DFT results

Heusler Co$_{2}$MnGa; DFT-r2SCAN; ratio of the second-largest to the largest principal plasma energy 1; flat-surface absorptance averaged over the solar spectrum 47 %; visible light transmittance of a film 10 nm thick 20 %; negative of the ratio of the real to the imaginary part of the permittivity at 633 nm 0.00; optical reflectance for 633 nm light 45 %; absolute reflectance anisotropy between polarizations at 633 nm 0 points
strontium indate in Pnma; r2SCAN+rVV10; mean atomic volume 13 Å3/atom [experiment: volume 13.10 Å³/atom (diffraction)]